Calculated properties

Compound  Space group  System  Theory  Remark  Energy of formation [eV per atom]  experiment
hexagonal PdCu3Zr3Si2  P-62m  -  PBE  doubtful: it includes the strain energy of another functional's geometry  -0.58  -
monoclinic Pt2NiCoHf2Si4  Cm  -  PET-OMat-S (machine-learned potential)  -  -0.77  -
orthorhombic Si5C4Ge  Imm2  -  TPSS  doubtful: it includes the strain energy of another functional's geometry  -0.07  -
orthorhombic Pd3Rb2Se4  Fddd  -  PBEsol  -  -0.70  -
trigonal Nb2Ta2Sr5O15  P-3m1  -  vdW-DF  doubtful: it includes the strain energy of another functional's geometry  -3.24  -
tetragonal SnGeS4  I-4  -  PBEsol  -  -0.34  -
InGa2AlO6  R3  -  TPSS  doubtful: it includes the strain energy of another functional's geometry  -2.10  -
orthorhombic Al2In2As3Sb  Pmm2  -  PBEsol  -  -0.24  -
rhombohedral GaInNAs  R3m  -  PBE  -  0.23  -
monoclinic SnSSe  C2/m  -  MACE-MPA-0+D3(BJ) (machine-learned potential)  -  -0.48  -
orthorhombic GaSc2Zr4Te2  Amm2  -  SCAN  doubtful: it includes the strain energy of another functional's geometry  -0.76  -
monoclinic Ga2AlSc3N6  C2/m  -  PBE  doubtful: it includes the strain energy of another functional's geometry  -1.04  -
monoclinic VWTi2O8  Cm  -  r2SCAN  doubtful: it includes the strain energy of another functional's geometry  -2.82  -
monoclinic MoWSeTe3  C2/m  -  PBEsol  doubtful: it includes the strain energy of another functional's geometry  -0.30  -
trigonal Ga5In3Te2Se2S4  P3m1  -  LDA  doubtful: it includes the strain energy of another functional's geometry  -0.50  -
InGaAlP3  Cm  -  PBE  -  -0.42  -
tetragonal Bi3Sr2Cs5  I4/mmm  -  PET-OMat-S+D3(BJ) (machine-learned potential)  -  -0.52  -
TaS2  R-3m  sheet, 1 layer  rev-vdW-DF2  -  -1.18  -
rhombohedral InTiO3  R3c  -  PBEsol  -  -2.23  -
rhombohedral ZnCd3Te3Se  R3m  -  PET-OMAD-S (machine-learned potential)  -  -0.42  -
SiGeC2O8  P1  -  MACE-MPA-0 (machine-learned potential)  -  -1.63  -
spinel Al2CdO4  -  -  PBEsol  -  -2.51  formation enthalpy = -1917 kJ/mol, or -2.838 eV/atom (298 K, Kubaschewski's thermochemical tables)
monoclinic GaCuI4  C2/m  -  r2SCAN  doubtful: it includes the strain energy of another functional's geometry  -0.47  -
cubic Pb3Y  Pm-3m  -  r2SCAN  -  -0.39  formation enthalpy = -112.1 kJ/mol (direct isoperibol calorimetry)
chalcopyrite MgSiN2  I-42d  -  r2SCAN  doubtful: it includes the strain energy of another functional's geometry  -1.38  -
RuNiSi2  Pmn21  -  PBE  -  -0.59  -
tetragonal NiPdGe  P4/nmm  -  MACE-MPA-0 (machine-learned potential)  -  -0.46  -
B20 CoSi  P2_13  -  SCAN  doubtful: it includes the strain energy of another functional's geometry  -0.52  formation enthalpy = -100.4 kJ/mol (298 K)
monoclinic Bi4AsTeSe3Br  Cm  -  PBEsol+D3(BJ)  -  -0.32  -
orthorhombic NbTaSc2N4O2  Amm2  -  revPBE  doubtful: it includes the strain energy of another functional's geometry  -1.73  -
monoclinic TaBiSe4  P2/m  -  MACE-MPA-0 (machine-learned potential)  doubtful: it includes the strain energy of another functional's geometry  -0.50  -
Ge2Sn3SiN8  Cm  -  PBE  -  0.12  -